{"compound": "MgFe2", "space_group": "Fd-3m", "system": "Pb substituting for Mg, 1 in 8", "method": "LDA", "DOS within ~0.4 eV of E_F [states/eV per atom]": 1.029, "spin polarisation in the vicinity of the Fermi level [%]": -15.38, "total spin magnetic moment of the cell [μ_B]": 26.02, "largest local magnetic moment (spin contribution) [μ_B]": 1.674}
{"compound": "tetragonal Fe2B", "space_group": "I4/mcm", "method": "r2SCAN+rVV10", "DOS within ~0.4 eV of E_F [states/eV per atom]": 0.481, "spin polarisation in the vicinity of the Fermi level [%]": -37.26, "largest local magnetic moment (spin contribution) [μ_B]": 2.360, "experimental value": "ordered moment = 1.9 μB (tetragonal CuAl2-type, for Fe)"}
{"compound": "Ni2Si3", "space_group": "P6_3/mmc", "system": "Co_Ni defect, 1 in 12", "method": "HSE06", "DOS within ~0.4 eV of E_F [states/eV per atom]": 0.222}
{"compound": "YPdAl5", "space_group": "P4/mmm", "method": "HSEsol", "DOS within ~0.4 eV of E_F [states/eV per atom]": 0.255}
{"compound": "TiTaWMo", "space_group": "F-43m", "system": "neutral Mo vacancy, 32-atom cell", "method": "r2SCAN-L", "DOS within ~0.4 eV of E_F [states/eV per atom]": 1.237}
{"compound": "TiTe", "space_group": "P-6m2", "method": "LDA", "DOS within ~0.4 eV of E_F [states/eV per atom]": 0.612}
{"compound": "MgY3Zn4", "space_group": "R-3m", "system": "In_Mg defect, 1 in 4", "method": "r2SCAN", "DOS within ~0.4 eV of E_F [states/eV per atom]": 0.545}
{"compound": "HfSnS3Te", "space_group": "P3m1", "system": "Sb_S defect (site 2 of 3), 1 in 12", "method": "BEEF-vdW", "remark": "doubtful", "DOS within ~0.4 eV of E_F [states/eV per atom]": 0.351}
{"compound": "MgAu6In", "space_group": "P-6m2", "method": "HSEsol", "remark": "doubtful", "DOS within ~0.4 eV of E_F [states/eV per atom]": 0.270}
{"compound": "NiZnAs", "space_group": "P4/nmm", "system": "neutral Ni_i defect, 24-atom cell", "method": "LDA", "DOS within ~0.4 eV of E_F [states/eV per atom]": 0.471}
{"compound": "La6CoZn2", "space_group": "P-62m", "system": "Al substituting for Zn, 1 in 6", "method": "BEEF-vdW", "DOS within ~0.4 eV of E_F [states/eV per atom]": 1.299}
{"compound": "NbMo3", "space_group": "Fm-3m", "system": "Mn_Mo defect (next to 8 Mo), 8.33% Mn", "method": "vdW-DF3-opt2", "remark": "doubtful", "DOS within ~0.4 eV of E_F [states/eV per atom]": 0.561}
{"compound": "HfNi6Si4", "space_group": "P-6m2", "method": "r2SCAN+rVV10", "remark": "doubtful: the average over energy may be far from the value at the Fermi level itself, and can even change the other way", "DOS within ~0.4 eV of E_F [states/eV per atom]": 0.454}
{"compound": "Nb2Pt3S8Se2", "space_group": "P-3m1", "system": "neutral v_Pt defect (next to 6 Se), 45-atom cell", "method": "LDA", "remark": "doubtful: the cells may differ in a second way, such as a distortion that only some of them made, so their differences needn't come from the stated change", "DOS within ~0.4 eV of E_F [states/eV per atom]": 0.391}
{"compound": "HfIr5Al4", "space_group": "P4/mmm", "method": "BEEF-vdW", "remark": "doubtful", "DOS within ~0.4 eV of E_F [states/eV per atom]": 0.213}
{"compound": "Y3ZnGa3Ge2", "space_group": "P31m", "system": "neutral Y vacancy, 27-atom cell", "method": "HSE06", "DOS within ~0.4 eV of E_F [states/eV per atom]": 0.295}